Calculated properties

* Sn5S6 (space group C2/m): MACE-MPA-0 (machine-learned potential) volume per atom 27.2 Å^3/atom
* CaMnOS (space group Cmc21): DFT (PBEsol) (remark: not the ground state; without LO-TO splitting) maximum zone-center phonon frequency (no LO-TO splitting) 530 1/cm
* KTlO2 (space group R-3m), (11-20) surface, 8.6 Å film: HSE06 hybrid DFT ionisation energy 5.28 eV
* FePd2O6, isolated sheet: HSE06 hybrid DFT maximum local spin moment 2.165 μ_B
* Ti2W3C2N3 (space group P3m1), O substituting for C (next to 6 W), 1 in 8: r2SCAN meta-GGA substitutional energy 0.74 eV
* CsLiTeCl6 (space group P312), neutral vacant chlorine site (Va_Cl), 27-atom cell: r2SCAN meta-GGA total spin moment per cell 1 μ_B, maximum local spin moment 0.380 μ_B
* ScZn2Ga2(100) (space group I4/mmm), 7.8 Å film: HSE06 hybrid DFT (remark: doubtful: it includes the strain energy of another functional's geometry) surface energy 1.32 J/m^2
* W2S3Te, niobium substitutional on tungsten (Nb_W) (next to 5 S and 1 Te) in a sheet, 1 in 12: HSE06 hybrid DFT (remark: doubtful: the k-mesh, or the interpolation on it, may be too coarse) workfunction 5.81 eV
* Pt5Ni(10-10) (space group P-62m), 8.1 Å film: HISS (remark: doubtful) workfunction 5.01 eV
* SrLaSi3 (space group Cmcm), neutral vacant silicon site (Va_Si) (site 2 of 3), 30-atom cell: DFT (PBEsol) DOS within ~0.4 eV of E_F 0.475 states/eV per atom
* KInGe2O6(001) (space group C2/c), 10.9 Å film: DFT (PBEsol) ionisation energy 6.01 eV
* Ca2In2Bi3, (001) slab, about 10 Å thick ({0001} on the underlying hexagonal axes): r2SCAN meta-GGA DOS within ~0.2 eV of E_F 0.439 states/eV per atom
* In2GaPSb2 (space group I-4m2), (100) surface, 6.6 Å film: HSE06 hybrid DFT theoretical band gap 0.57 eV
* CrMo3C2N2 (space group P3m1), neutral vacant molybdenum site (Va_Mo) (next to 6 C), 32-atom cell, from the pure elements: LAK (remark: doubtful: it includes the strain energy of another functional's geometry) E_form 3.43 eV
* Sc3BC3, (110) slab, about 12 Å thick (on the ordered crystal's own axes), with Zr for the outermost Sc: HSEsol+SOC workfunction 3.54 eV
* ramsdellite-type titanium dioxide: r2SCAN meta-GGA unit cell dimension a 9.439 Å, cell parameter along the b axis 2.967 Å, unit-cell edge length c 4.879 Å, D_calc 3.882 g cm⁻³, average nearest-neighbor distance ⟨d_NN⟩ 1.893 Å, average nearest-neighbor distance around Ti (CN = 6) 1.970 Å; vs lab value: a = 9.459, b = 2.958, c = 4.902 Å (diffraction, on the paper's own axes), density = 3.87 g/cm³ (TiO2-R (ramsdellite))
* LiCrGe2O6(001) (space group C2/c), 10.2 Å film: BEEF-vdW (remark: doubtful: it includes the strain energy of another functional's geometry) surface energy 1.11 J/m^2
* iron(II) fluoride (FeF2) (space group C2/m): DFT-LDA (remark: not the ground state) DOS within ~0.2 eV of E_F 0.687 states/eV per atom, DOS spin polarization near E_F -100 %, maximum local spin moment 3.636 μ_B; vs lab value: FeF2 (rutile, P42/mnm): ordered moment = 4.05 μB (powder, for Fe, neutron diffraction)
* Nb3Mo13 (space group Pm-3m), neutral vacant molybdenum site (Va_Mo) (site 1 of 4), 32-atom cell, Mo-rich: HSE06 hybrid DFT (remark: doubtful: it includes the strain energy of another functional's geometry) E_form 4.52 eV
* PdPt2NiGe2 (space group P3m1), Ir substituting for Pt (next to 4 Ge, 3 Pd and 3 Pt), 1 in 12: r2SCAN meta-GGA DOS within ~0.4 eV of E_F 0.349 states/eV per atom
* IrNiSi4 (space group R-3m), germanium substitutional on silicon (Ge_Si) (4-fold site), 1 in 16: rev-vdW-DF2 DOS within ~0.4 eV of E_F 0.263 states/eV per atom
* MgZn4S3Te2 (space group Cm), neutral vacant tellurium site (Va_Te) (next to 1 Mg and 3 Zn), 30-atom cell, from the pure elements: DFT-LDA (remark: doubtful: it includes the strain energy of another functional's geometry) E_form 3.02 eV
* Fr2Ag4Cu2Te3S (space group Cm): r2SCAN meta-GGA electron band mass 0.53 m_e
* Ir2Sb2SeS (space group P21): PET-OMAD-S (machine-learned potential) transverse elastic wave velocity in the polycrystal 2.824 km/s, Debye temperature from elastic wave velocities 349.8 K
* damiaoite (PtIn2), (311) face, 5.8 Å film: DFT-LDA (remark: doubtful: it includes the strain energy of another functional's geometry) surface energy 1.41 J/m^2
* 12H-CdI2 (space group P-3m1): HSEsol theoretical minimum direct band gap 3.340 eV; vs lab value: CdI2 (P63mc): smallest direct gap = 3.8 eV (at an unstated temperature, by optical reflectivity, on a single crystal)
* Rb2VF2Br4(100) (space group I4/mmm), 11.2 Å film: DFT (PBEsol) surface energy 0.12 J/m^2
* Cd2HgO3(010) (space group Imm2), 10.8 Å film: HISS+SOC theoretical minimum direct band gap 1.506 eV
* Mg2BN2Br (space group C2/c): r2SCAN meta-GGA formation enthalpy -1.30 eV/atom
* CaScCu2Ge2(11-20) (space group P-3m1), 8.4 Å film: HSE06 hybrid DFT theoretical band gap 0.00 eV
* cadmium cyanamide (CdCN2) (space group R-3m), germanium substitutional on nitrogen (Ge_N), 1 in 16: r2SCAN meta-GGA total spin moment per cell 1 μ_B, maximum local spin moment 0.089 μ_B
* InGa3PAs3 (space group P1), (010) surface, 8.1 Å film: r2SCAN+D3(BJ)-ATM theoretical band gap 1.38 eV